monoclinic Rb2Te5 [C2/m] by r²SCAN+rVV10 => volume per atom 38.9 Å³ per atom
rhombohedral C2TaTi [R-3m] by DFT-PBE => volume per atom 10.7 Å³ per atom
rhombohedral CsFr2Te2 [R-3m] by DFT (r2SCAN) => volume per atom 54.8 Å³ per atom
tetragonal CaGe2Ir2 [I4/mmm] by DFT (r2SCAN) => volume per atom 17.9 Å³ per atom
(SCl3)(BrCl4) [Cm] by r²SCAN+D4 => volume per atom 28.9 Å³ per atom
tetragonal Fe3Ga2Os3 [P-4m2] by DFT (r2SCAN) => volume per atom 13.2 Å³ per atom
Mg2Co2O(OH)7 [P1] by DFT (r2SCAN) => volume per atom 7.7 Å³ per atom
Lu2ThPt2 [R-3] by DFT (r2SCAN) => volume per atom 23.8 Å³ per atom
trigonal Cs2F6Si [P-3m1] by DFT (r2SCAN) => volume per atom 18.8 Å³ per atom; vs lab value: Cs2F6Si (Fm-3m): volume 19.52 Å³/atom (diffraction)
MnFeIr4 [Pmmm] by DFT (r2SCAN) => volume per atom 13.7 Å³ per atom
tetragonal Np2O2Sn [I4/mmm] by DFT-PBE => volume per atom 19.4 Å³ per atom
La2ZnN2I2 [I-4m2] by r²SCANh => volume per atom 25.0 Å³ per atom